DFT results

Q: What does DFT-PBEsol give for Ba5ZnCd5 (space group #38) (+1% isotropic strain within the (001) plane)?
A: The volume per atom is 33.7 Å^3/atom.

Task: estimate the DFT (LDA) result for CrAs2 (space group #187).
Answer: volume per atom 16.3 Å^3/atom

Task: estimate the hybrid DFT (HSE06) result for Ga2Te5 (space group I4/m) (+1.12% shear strain between [001] and [100]).
Answer: computed band gap 1.62 eV
As measured, Ga2Te5 (I4/m) has a smallest direct gap of 1.36 eV (film, optical absorption corrected for scattering).

Task: estimate the HSE12s result for β-SnS (+2% isotropic strain within the (001) plane).
Answer: computed Eg (direct) 1.204 eV
Experimentally, unstrained SnS (α, orthorhombic) has a smallest direct gap of 1.3 eV.

Q: What does DFT (LDA) give for C12H10Br2CdN2O4 (space group P-1)?
A: The hole effective mass mh* harmonically averaged over directions is 1.183 m0.

Task: estimate the B1WC result for BaMnOsO6 (space group P312) (spins parallel).
Answer: net magnetization 0.33 μ_B/atom

Q: What does hybrid DFT (HSE06) give for Mg6Zn3HgS2Te8 (space group #8) (+2% isotropic strain within the (100) plane)?
A: The longest Mg bond length in the first coordination shell is 2.803 angstrom and the strain along the (100) plane normal is -1.106 %.

Task: estimate the DFT (LDA) result for BaSr2Cd3O6 (space group #5).
Answer: computed Eg (direct) 1.441 eV